Computed values

Q: What does r2SCAN meta-GGA give for a Cr3AlC2(10-10) slab (space group P6_3/mmc, no. 194) (remark: on (10−10), next to Cr)?
A: The final-state energy for H2O dissociation onto adjacent sites (r2SCAN) is -0.82 eV.

Task: estimate the r2SCAN meta-GGA result for LiY4Zn3 (space group I4/mmm, no. 139).
Answer: ΔE_f -0.28 eV per atom

Q: What does r2SCAN meta-GGA give for Ta3O6N (space group Cm, no. 8)?
A: The incompressibility is 214 GPa.

Q: What does HSE06 hybrid DFT give for SrTeO3 (space group P2_1/m, no. 11)?
A: The volume is 16.7 A^3/atom.
Measurements on SrTeO3 (C2) find a volume of 17.89 Å³/atom (295 K, diffraction).

Task: estimate the RPBE result for the (001) surface of MoB (space group I41/amd) (slab: large).
Answer: *CH3 adsorption energy ΔE from RPBE 0.61 eV

Q: What does r2SCAN meta-GGA give for an orthorhombic CaSnO3(110) slab?
A: The surface energy σ is 1.44 J m-2.

Task: estimate the r2SCAN meta-GGA result for Ag2CuAsO4 (space group P1, no. 1).
Answer: magnetic moment 0.00 μB per atom

Task: estimate the r2SCAN meta-GGA result for RhNb15N16 (space group Fmm2) (remark: the magnetic order is undecided).
Answer: magnetic moment 0.03 μB per atom

Q: What does r²SCANh give for Ti7Nb(CO3)16 (space group P-1, no. 2)?
A: The volume is 11.7 A^3/atom.

Task: estimate the r²SCAN+rVV10 result for InWO4 (space group Cmmm, no. 65).
Answer: density ρ 8.37 g cm⁻³, energy relative to competing phases 43 meV atom⁻¹ and E_coh 5.82 eV per atom

Q: What does r2SCAN meta-GGA give for Hf2PdSb3 (space group P-4m2, no. 115)?
A: The incompressibility is 110 GPa.

Q: What does r2SCAN meta-GGA give for interstitial As in HfTi2N4 (space group Cmcm)?
A: The interstitial arsenic binding energy is -3.11 eV, the ΔV on adding one As atom is 17.3 Å³ and the change in the cell's net magnetic moment due to a single arsenic interstitial is 0.00 μ_B.

Q: What does r2SCAN meta-GGA give for a Mn6Fe7(011) slab (space group P-1, no. 2)?
A: The E_vac − E_F is 3.79 eV.

Q: What does r2SCAN meta-GGA give for Mo4Co2C (space group Fd-3m, no. 227)?
A: The volume is 12.7 A^3/atom.

Task: estimate the r²SCAN+U result for NaFeMo2O8 (space group C2/c, no. 15).
Answer: density ρ 3.73 g cm⁻³ and energy relative to competing phases 2 meV atom⁻¹

Q: What does r2SCAN meta-GGA give for the (001) surface of MgZnSnO4 (space group Imma)?
A: The surface energy σ is 1.51 J m-2.